DFT results

* InCuS2 (space group P3m1), on the lattice of ScCuS2: HSEsol theoretical smallest valence-to-conduction band gap at the same k-point 1.859 eV [lab value: unstrained InCuS2 (I-42d): band gap = 1.55 eV (bulk)]
* WHfS3Te (space group No. 156), at 0.5 GPa: PBE+D3(BJ) DOS within ~0.2 eV of E_F 0.388 states/eV per atom
* Co2BeGa (space group Fm-3m), on the lattice of Co2MnGa: DFT-LDA theoretical bandgap 0.0 eV
* germanium difluoride (GeF2) (space group No. 62), +3% uniaxial strain along [010]: rev-vdW-DF2 conduction-band effective mass 1.04 m0
* AlSbFe2O6 (space group No. 146): mBJ theoretical smallest valence-to-conduction band gap at the same k-point 0.614 eV
* Pb4Se3S (space group Pm-3m): r2SCAN meta-GGA G_H 29.54 GPa, modulus of elasticity (Hill average) 74.69 GPa, elastic stiffness constant C11 128.5 GPa, elastic stiffness constant C12 15.02 GPa, elastic stiffness constant C44 18.47 GPa, ν (Hill average) 0.264
* InGa5Al2Se8 (space group No. 156), +3% biaxial strain in the (0001) plane: PBE+D3(BJ) ε_zz (z normal to the (0001) plane) -1.934 %
* Hf2GeSiO8 (space group No. 65): DFT (PBEsol) S-wave velocity of the polycrystalline material 4.041 km/s, Debye temperature from elastic wave velocities 612.1 K
* MnIr6Ni5 (space group P4/mmm): PET-OMat-S (machine-learned potential) E_f 0.0 eV/atom
* IrCoPtSi6 (space group No. 156), at 4.5 GPa: SCAN volume per atom 14 A^3/atom
* tin(IV) nitride (Sn3N4) (space group No. 227), at 20 GPa: DFT (PBEsol) theoretical smallest valence-to-conduction band gap at the same k-point 1.390 eV [lab value: Sn3N4 (Fd-3m) at ambient pressure: band gap = 1.6 eV (powder, soft X-ray absorption and emission spectroscopy)]
* W3Ag (space group No. 10): EAM (force field) G_H 108.1 GPa, modulus of elasticity (Hill average) 283.3 GPa, ν (Hill average) 0.310, longitudinal sound velocity v_l (polycrystalline) 4.899 km/s, S-wave velocity of the polycrystalline material 2.571 km/s, Debye temperature from elastic wave velocities 334.7 K
* 3C-aluminum nitride: HSE06 hybrid DFT theoretical smallest valence-to-conduction band gap at the same k-point 5.733 eV [lab value: AlN (F-43m): smallest direct gap = 5.93 eV (film, spectroscopic ellipsometry)]
* Cd3B2Si3C2 (space group No. 187): SCAN (remark: doubtful: it includes the strain energy of another functional's geometry) E_f 0.8 eV/atom
* MgZn5O6 (space group No. 157), +2% biaxial strain in the (10-10) plane, other dimensions held: rigid-ion Morse (force field) strain energy 8.484 meV/atom, mean in-plane normal stress in the tension-positive convention 5.571 GPa
* jadeite (NaAlSi2O6) (space group C2/c): mBJ conduction-band effective mass 0.49 m0
* MgCd2HgTe4 (space group No. 6): DFT (PBEsol) shortest Hg–neighbor distance in the first coordination shell 2.819 Å, longest Hg bond length in the first coordination shell 2.828 Å
* Rb4GaVF12 (space group P-3m1), -1.5% uniaxial strain along [0001]: r2SCAN+D3(BJ) volume per atom 16 A^3/atom
* Rb2KAsF6 (space group Fm-3m): MACE-MPA-0 (machine-learned potential) volume per atom 20 A^3/atom
* WSSe (space group No. 164): PBE0 theoretical bandgap 1.9 eV [lab value: WSSe (P3m1): optical gap = 1.89 eV (film, 1 layer, 4 K, reflectance contrast and photoluminescence)]
* Fe3Co4Ni5 (space group No. 25): DFT (PBEsol) theoretical bandgap 0.0 eV
* Mn5Si3-type Zr5Si3: DFT-LDA DOS within ~0.4 eV of E_F 0.555 states/eV per atom
* W2MoO9 (space group No. 65), +2% uniaxial strain along [010], other dimensions held: HSE06@PBE theoretical bandgap 1.8 eV
* Ag3AuCu2Sn2 (space group No. 38), at 5 GPa: DFT (PBEsol) longest Ag bond length in the first coordination shell 2.960 Å, ΔV/V_0 -4.022 %